Task: estimate the r2SCAN meta-GGA result for AlZnZr (P-6m2, No. 187).
Answer: Zn NQCC (absolute value) 10.3 MHz, highest nuclear quadrupole resonance frequency of zinc 3.10 MHz, EFG Vzz (Al) 1.93 ×10²¹ V/m², asymmetry parameter of the electric field gradient at Al 0.00, Al NQCC (absolute value) 6.85 MHz and highest nuclear quadrupole resonance frequency of aluminum 2.06 MHz

Task: estimate the r2SCAN meta-GGA result for Ta4ZrHf (F-43m, No. 216).
Answer: Re(ε) at 633 nm 6.9 and imaginary permittivity ε″ at 633 nm 24

Task: estimate the r2SCAN+rVV10 result for BaAg2GeSe3S (Cm).
Answer: calculated Eg^dir 0.90 eV

Task: estimate the r2SCAN+U result for MgCoF6 (P-31c).
Answer: mean atomic volume 10.9 Å^3/atom

Q: What does r2SCAN shifted to the HSE06 gap with spin–orbit coupling give for Pb2TlBrCl4 (C2/m, No. 12)?
A: The long-wavelength refractive index is 2.25, the optical dielectric constant is 5.05, the refractive index at 589 nm is 2.37, the zero-frequency electronic birefringence Δn(0) is 0.102, the double refraction for 589 nm light is 0.139 and the Abbe's number is 13.

Q: What does r2SCAN meta-GGA give for Mg3CrAu12 (P4/mmm)?
A: The net magnetization is 0.28 μ_B/atom.

Task: estimate the r2SCAN meta-GGA result for calcium tellurate (I4_1/a, No. 88).
Answer: Te–O nearest-neighbor distance 1.83 Å and Ca–O nearest-neighbor distance 2.42 Å

Q: What does r2SCAN meta-GGA give for AlTi4C3 (P6_3/mmc, No. 194)?
A: The Re(ε) at 633 nm is 7.0 and the imaginary permittivity ε″ at 633 nm is 23.

Q: What does r2SCAN+rVV10 give for C8H9F2N3O4 (P2_1, No. 4)?
A: The electron effective mass along the b axis is 15 m_e.

Q: What does r2SCAN+rVV10 give for OsCs2O5 (Fmm2, No. 42)?
A: The Os–O nearest-neighbor distance is 1.74 Å and the Cs–O nearest-neighbor distance is 2.94 Å.

Task: estimate the r2SCAN meta-GGA result for SnAu2Lu2 (P4_2/mnm, No. 136).
Answer: spectral reflectance R(λ) at 450 nm 59 %, spectral reflectance R(λ) at 550 nm 64 %, spectral reflectance R(λ) at 633 nm 61 % and spectral reflectance R(λ) at 650 nm 61 %

Q: What does r2SCAN+rVV10 give for bismuth disulfide (C2/m, No. 12)?
A: The B0 is 38 GPa.
Experimentally, BiS2 (C2/m) has a bulk modulus of 35.5 GPa (monoclinic high-pressure phase, powder XRD in diamond anvil cell).

Q: What does r2SCAN meta-GGA give for FeMo3Nb4 (Pmmm, No. 47)?
A: The C44 is 116 GPa, the C55 is 55.8 GPa and the C66 is 61.9 GPa.

Q: What does r2SCAN meta-GGA give for Ga2Au2AgMgY3 (Amm2, No. 38)?
A: The Re(ε) at 633 nm is -4.5 and the imaginary permittivity ε″ at 633 nm is 19.

Q: What does r2SCAN+rVV10 give for N4H16HgBr6 (P4/mnc, No. 128)?
A: The EFG Vzz (N) is 0.28 ×10²¹ V/m², the asymmetry parameter of the electric field gradient at N is 0.88, the N NQCC (absolute value) is 0.138 MHz and the highest nuclear quadrupole resonance frequency of nitrogen is 0.134 MHz.

Task: estimate the r2SCAN shifted to the HSE06 gap result for ZnPuF6·3H2O (C2/c, No. 15).
Answer: long-wavelength refractive index 1.56, optical dielectric constant 2.44, refractive index at 589 nm 1.58, zero-frequency electronic birefringence Δn(0) 0.039, double refraction for 589 nm light 0.042 and Abbe's number 48

Q: What does HSE06 hybrid DFT give for TiCa6O8 (Fm-3m, No. 225)?
A: The calculated Eg^dir is 5.20 eV and the calculated E_gap with SO coupling is 5.18 eV.

Q: What does r2SCAN+rVV10 give for IrBa6O2 (C2/m, No. 12)?
A: The C11 is 18.4 GPa, the C12 is 4.3 GPa, the C13 is 9.0 GPa, the C22 is 30.5 GPa, the C23 is 7.9 GPa and the C33 is 28.5 GPa.

Task: estimate the r2SCAN meta-GGA result for TaCu2Ge (P4/mmm, No. 123).
Answer: Ta NQCC (absolute value) 884 MHz, highest nuclear quadrupole resonance frequency of tantalum 189 MHz, EFG Vzz (Ge) 15.4 ×10²¹ V/m², asymmetry parameter of the electric field gradient at Ge 0.00, Ge NQCC (absolute value) 73.2 MHz and highest nuclear quadrupole resonance frequency of germanium 12.2 MHz

Q: What does r2SCAN meta-GGA give for In2Y2Sr (P4/mbm, No. 127)?
A: The mean atomic volume is 31.0 Å^3/atom.

Task: estimate the r2SCAN meta-GGA result for SrGa2P4O14 (P-1, No. 2).
Answer: effective hole mass along a direction tilted 22° from the normal to the b–c plane 3.7 m_e, effective mass of holes at an angle of 5° to [11−1] 4.3 m_e and effective mass of holes at an angle of 5° to [011] 15 m_e

Task: estimate the r2SCAN+U result for ZnCoF5 (P-1).
Answer: effective mass of holes at an angle of 15° to [1−11] 0.97 m_e, effective mass of holes at an angle of 23° to [110] 4.6 m_e and effective mass of holes at an angle of 15° to [10−1] 17 m_e

Q: What does r2SCAN meta-GGA give for PtAg4Au (P4/mmm)?
A: The Re(ε) at 633 nm is -13 and the imaginary permittivity ε″ at 633 nm is 9.5.

Q: What does r2SCAN+rVV10 shifted to the HSE06 gap give for AgLaBaS3 (Cmcm, No. 63)?
A: The refractive index along the a axis at 589 nm is 2.59, the refractive index nb at 589 nm is 2.51 and the index of refraction along c at a wavelength of 589 nm is 2.54.